Calculated properties

With DFT-r2SCAN, we obtain for FrCoF6 (R-3) a ρ of 4.846 g/cc, a nearest-neighbor distance averaged over all atoms of 1.925 angstrom and an average distance from the Co site to its 6 nearest neighbors of 1.750 angstrom.

With DFT-r2SCAN, we obtain for Ta3IrGa5 (P-62m) a ρ of 12.71 g/cc, a nearest-neighbor distance averaged over all atoms of 2.554 angstrom, an a-axis lattice constant of 6.548 angstrom, a lattice parameter c of 3.813 angstrom and an average distance from the Ta site to its 15 nearest neighbors of 3.020 angstrom.

Calculations on rhombohedral barium hexafluorotitanate (R-3m, no. 166) with DFT-r2SCAN yield a ρ of 4.342 g/cc, a nearest-neighbor distance averaged over all atoms of 1.985 angstrom, an a-axis lattice constant of 7.407 angstrom, a lattice parameter c of 7.223 angstrom and an average distance from the Ti site to its 6 nearest neighbors of 1.871 angstrom. In experiments on it, a = 7.368, c = 7.252 Å (single crystal, single-crystal X-ray diffraction).

With DFT-r2SCAN, we obtain for hexagonal TiMo4AlC2 (P-6m2, no. 187) a ρ of 7.425 g/cc, a nearest-neighbor distance averaged over all atoms of 2.290 angstrom, an a-axis lattice constant of 3.021 angstrom, a lattice parameter c of 13.65 angstrom and an average distance from the Mo site to its 3 nearest neighbors of 2.114 angstrom.

With DFT-r2SCAN, we obtain for orthorhombic Y2HfO5 (Cmcm, no. 63) a ρ of 5.845 g/cc, a nearest-neighbor distance averaged over all atoms of 2.113 angstrom, an a-axis lattice constant of 4.091 angstrom, a b lattice parameter of 11.19 angstrom, a lattice parameter c of 10.84 angstrom and an average distance from the Y site to its 6 nearest neighbors of 2.275 angstrom.

Calculations on trigonal In6PAs4Sb (P3m1, no. 156) with DFT-r2SCAN yield a ρ of 5.424 g/cc, a nearest-neighbor distance averaged over all atoms of 2.644 angstrom, an a-axis lattice constant of 4.336 angstrom, a lattice parameter c of 21.46 angstrom and an average distance from the In site to its 4 nearest neighbors of 2.666 angstrom.

With DFT-PBEsol, we obtain for monoclinic MgPbHg2S4 (Cm, no. 8) a ρ of 5.986 g/cc, a nearest-neighbor distance averaged over all atoms of 2.521 angstrom, an a-axis lattice constant of 14.10 angstrom, a b lattice parameter of 4.159 angstrom, a lattice parameter c of 7.412 angstrom and a lattice parameter β (conventional cell) of 103.7 °.

With DFT-r2SCAN, we obtain for rhombohedral VFe3O6 (R3, no. 146) (remark: not the ground state; doubtful) a ρ of 5.190 g/cc, a nearest-neighbor distance averaged over all atoms of 1.941 angstrom, an a-axis lattice constant of 5.033 angstrom, a lattice parameter c of 13.76 angstrom, an average bond length from Fe to its 6 closest atoms of 2.054 angstrom and an average bond length from V to its 6 closest atoms of 1.955 angstrom.

Calculations on SrZn2Y (Fm-3m) with DFT-r2SCAN yield a ρ of 5.016 g/cc, a nearest-neighbor distance averaged over all atoms of 3.209 angstrom, an a-axis lattice constant of 7.410 angstrom and an average distance from the Zn site to its 8 nearest neighbors of 3.209 angstrom.

Calculations on W3Co (Pm-3n) with DFT-r2SCAN yield a ρ of 17.21 g/cc, a nearest-neighbor distance averaged over all atoms of 2.523 angstrom, an a-axis lattice constant of 4.902 angstrom and an average distance from the W site to its 14 nearest neighbors of 2.848 angstrom.

Calculations on rhombohedral RbLuIn2I6 (R3, no. 146) with DFT-PBEsol yield a ρ of 4.623 g/cc, a nearest-neighbor distance averaged over all atoms of 3.098 angstrom, an a-axis lattice constant of 8.434 angstrom, a lattice parameter c of 21.89 angstrom and an average distance from the Lu site to its 6 nearest neighbors of 2.961 angstrom.

With DFT-PBEsol, we obtain for rhombohedral InGa2Se2 (R3m, no. 160) a ρ of 6.167 g/cc, a nearest-neighbor distance averaged over all atoms of 2.733 angstrom, an a-axis lattice constant of 3.898 angstrom, a lattice parameter c of 25.30 angstrom and an average distance from the Se site to its 6 nearest neighbors of 2.780 angstrom.